DFT results

At the DFT (PBEsol) level, Pb6Sn2Se2AsTe5 [Cm, no. 8] (two solute atoms far from each other) (remark: doubtful) shows an E(pair) − E(isolated defects) of -0.108 eV. According to HISS, the V4Pd5 (001) surface [I4/mmm, no. 139] (slab thickness = 7.4 Å) (remark: doubtful: it includes the strain energy of another functional's geometry) has a surface energy γ of 1.4 J/m2. At the DFT (PBEsol) level, the (10-10) surface of Ti2Rh3Cu [P-3m1] (11.1 Å film) shows a calculated bandgap of 0.0 eV. According to DFT (r2SCAN), Ag incorporated on the Au sublattice (3-fold site) in Y3Au4Si4 [Immm, no. 71] (x_Ag = 12.5%) has an a-axis length of 4.126 Å, a b of 4.213 Å, a cell length c of 24.93 Å, a mean dopant–neighbour distance over the 3 closest atoms of 2.414 Å and a volume change per atom of 0.177 %. According to HSE12, the (10-11) surface of Li2CaAg2P2 [R-3m] (3.6 Å film) (remark: doubtful: this k-mesh is coarse for a metal) has a conduction band minimum below the vacuum level of 2.5 eV. At the DFT (r2SCAN) level, Rb incorporated on the Ba sublattice in Ba2LaTaO6 [C2/m, no. 12] (x_Rb = 12.5%) shows a net spin magnetic moment per cell of 1 Bohr magnetons and a largest on-site spin moment of 0.069 Bohr magnetons. At the SevenNet-l3i5+D3(BJ) (machine-learned potential) level, a neutral N vacancy defect (next to 2 Ta) in La2TaN3O [Immm, no. 71] (35-atom cell, chemical potentials of the pure elements) shows a formation energy E_f of 2.4 eV. At the r2SCAN+rVV10 level, Zn incorporated on the In sublattice (next to 4 Sb) in In5P2AsSb2 [F222, no. 22] (1 in every 15 substituted) shows a ΔE_sub of 0.3 eV. At the hybrid DFT (HSE06) level, bismuth indate [Pnma, no. 62] shows a calculated largest energy gap near the Fermi level of 3.654 eV and a calculated energy gap between occupied and unoccupied states of 3.654 eV. According to hybrid DFT (HSE06), C2A [Fmmm, no. 69] has a calculated largest energy gap near the Fermi level of 5.155 eV and a calculated energy gap between occupied and unoccupied states of 5.155 eV. At the DFT (r2SCAN) level, Bi incorporated on the Sb sublattice in Hf6InSb [Pm-3, no. 200] (1 in every 4 substituted) shows a ΔE_sub of 0.9 eV. According to DFT (r2SCAN), the (110) surface of MgRh2Si [Fm-3m] (4.2 Å film) has a surface energy γ of 1.5 J/m2. According to MACE-MPA-0 (machine-learned potential), the Pd4Au5 (110) surface [I4/mmm, no. 139] (slab thickness = 12.0 Å) has a surface energy γ of 1.1 J/m2. According to hybrid DFT (HSE06), the Au2Ag7Ga2 (010) surface [C2/m, no. 12] (slab thickness = 8.0 Å) (remark: doubtful: it includes the strain energy of another functional's geometry) has a surface energy γ of 1.0 J/m2. At the PBEsol+DMFT level, Ga incorporated on the vanadium sublattice in trirutile Ta2VO6 (1 in every 4 substituted) (remark: not the ground state) shows a largest persistent d-electron local moment in the paramagnet of 2.887 Bohr magnetons and a max. instantaneous d moment of 2.994 Bohr magnetons. At the hybrid DFT (HSE06) level, the neutral O interstitial in La3Ru2Zn9 [C2/m, no. 12] (28-atom simulation cell) shows an average DOS within approximately ±0.4 eV of the Fermi level of 0.460 states/eV per atom. At the vdW-DF3-opt1 level, VWIr2 [P4/mmm, no. 123] shows an average DOS within approximately ±0.4 eV of the Fermi level of 0.808 states/eV per atom. At the PET-OMat-S (machine-learned potential) level, Ba3SrPt3 [R-3, no. 148] shows a formation enthalpy of -0.7 eV atom⁻¹. According to TASK, the LaRhNiSi2 (100) surface [P4/nmm, no. 129] (slab thickness = 8.2 Å) has a workfunction of 3.6 eV. At the hybrid DFT (HSE06) level, A15 triniobium germanide shows an average DOS within approximately ±0.4 eV of the Fermi level of 0.888 states/eV per atom. According to hybrid DFT (HSE06), Sb substituting for Sc in ScZrN2 [P4/mmm] (1 in 8) has a ΔE_sub of 7.9 eV. According to DFT (LDA), the Ni3Sn2 (10-11) surface [R-3m, no. 166] (slab thickness = 13.2 Å) has a calculated bandgap of 0.0 eV. At the rev-vdW-DF2 level, the (001) surface of BaSiSe3 [C2/m] (21.3 Å film) shows an ionization potential (IP) of 5.1 eV. According to PET-OMAD-S (machine-learned potential), Sb substituting for Sn in SnC [R-3m] (1 in 14) has a ΔE_sub of 0.8 eV. According to DFT (LDA), the neutral N interstitial in Ti3Si2 [P4/mbm, no. 127] (30-atom host supercell, Ti-rich regime) (remark: doubtful: it includes the strain energy of another functional's geometry) has a formation energy E_f of -3.4 eV. At the rev-vdW-DF2 level, 1T-tantalum disulphide [P-3m1, no. 164] shows a V/N of 19 Å³ per atom. Experimentally, TaS2 (Fmm2) has a volume of 35.06 Å³/atom (diffraction). At the r2SCAN+D3(BJ) level, the V4SiSb2 (101) surface [I4/mcm, no. 140] (slab thickness = 10.5 Å) shows a workfunction of 4.3 eV. According to HSE12s, the (110) surface of HfZr2Ag [P4/mmm] (4.4 Å film) has a calculated bandgap of 0.0 eV. According to BEEF-vdW, the neutral H interstitial in Pd3CuO6 [R3, no. 146] (40-atom cell, chemical potentials of the pure elements) (remark: doubtful: it includes the strain energy of another functional's geometry) has a formation energy E_f of 0.1 eV. According to HSE06+D3(BJ), a neutral Ge vacancy (site 1 of 2) in GeNO2 [Pm] (32-atom cell) (remark: doubtful) has a calculated largest energy gap near the Fermi level of 2.293 eV. At the SOGGA level, ScRhCuSi2 [I-4m2, no. 119] (remark: doubtful: it includes the strain energy of another functional's geometry) shows a formation enthalpy of -0.8 eV atom⁻¹. At the MACE-MPA-0 (machine-learned potential) level, Ru incorporated on the Co sublattice (site 2 of 2) in CaCo2P2 [P3221, no. 154] (1 in every 12 substituted) shows a ΔE_sub of 0.2 eV.